Computed values

## ZrSi4GeN8 (space group I-4)
GFN1-xTB (tight binding) results
mean electron mass: 4.13 electron masses

## Hf₅ZrN₆ (space group C2/m)
DFT (PBE) results
volume: 12 Å³ per atom

## Bi₂FeRuO₆ (space group R3)
DFT (PBE) results
density: 8.670 g/cm³
mean distance to the nearest neighbour: 2.089 Å
lattice constant a: 5.661 Å
lattice constant c: 13.89 Å
mean distance from Ru to its 6 nearest neighbours: 2.049 Å
mean distance from Fe to its 6 nearest neighbours: 2.087 Å

## FeCoSi₂ (space group P2₁), (100) surface plane, 4.4 Å thick film
DFT (LDA) results
net moment: 0.5 μB per atom

## GeSiP₂ (space group Cm), 2D sheet, 1L
PBE+D3(BJ) results
remark: doubtful
cleavage energy: 0.5 J/m²

## Sr2ZrTiO6 (space group Fm-3m)
PBE0 results
calculated band gap: 4.7 eV

## Sn₂SeS₃ (space group P3̄m1), 2D sheet, 3-layer-thick film
PBE+D3(BJ) results
mean electron mass: 0.39 electron masses

## BaZn₂As₂ (space group Pnma), (010) surface plane, 6.3 Å thick film
revPBE+D3(BJ) results
ionization potential: 3.9 eV

## ditantalum pentoxide (space group Pbam), neutral vacancy on the oxygen sublattice (VO) (site 3 of 3), 28-atom supercell, O-rich conditions
DFT (r2SCAN) results
defect formation energy: 6.5 eV

## K₂BrCl (space group P4/mmm), neutral lithium interstitial (Liᵢ), cell size N_atoms = 32
DFT (r2SCAN) results
remark: doubtful
net spin moment of the cell: 0.001 μB
largest spin moment on one atom: 0.000 μB

## 6H-zinc monosulfide, (101̄0) surface plane, 7.8 Å thick film
DFT (PBE) results
ionization potential: 5.1 eV
lab value: ZnS (phase not stated): ionisation energy = 7.6 eV

## trihafnium tetranitride (space group I4̄3d), neutral copper interstitial (Cuᵢ), 28-atom supercell, N-rich conditions
DFT (LDA) results
remark: doubtful: it includes the strain energy of another functional's geometry
defect formation energy: 1.8 eV

## Sc₂YN₃ (space group P3̄m1), neutral vacancy on the yttrium sublattice (VY), relative to the pure elements, supercell of 24 atoms
DFT (PBEsol) results
defect formation energy: 8.7 eV

## MgInAlO₄ (space group R3m), (112̄0) surface plane, 6.6 Å thick film
PBE+D3(BJ) results
electron affinity: 4.0 eV

## WMoAl₁₀ (space group P312), neutral antisite molybdenum on the aluminum sublattice (MoAl) (site 2 of 5), relative to the pure elements, supercell of 36 atoms
PET-OMat-S (machine-learned potential) results
defect formation energy: 0.7 eV

## lanthanum copper oxysulfide (space group P4/nmm)
DFT (r2SCAN) results
lattice constant a: 3.977 Å
lattice constant c: 8.527 Å
lab value: a = 3.996, c = 8.517 Å (powder, X-ray diffraction)